How well do first-principles methods describe C12H10O2 (P21/c)?

Volume
- calculated, r²SCAN+D3(BJ): 9.77 Å³/atom
- calculated, HSE06+D3: 10.1 Å³/atom
- calculated, r²SCAN+D4: 9.869 Å³/atom
- calculated, rVV10: 9.781 Å³/atom
- calculated, r²SCAN+rVV10: 9.68 Å³/atom
- experiment: 10.25 Å³/atom (150 K, diffraction)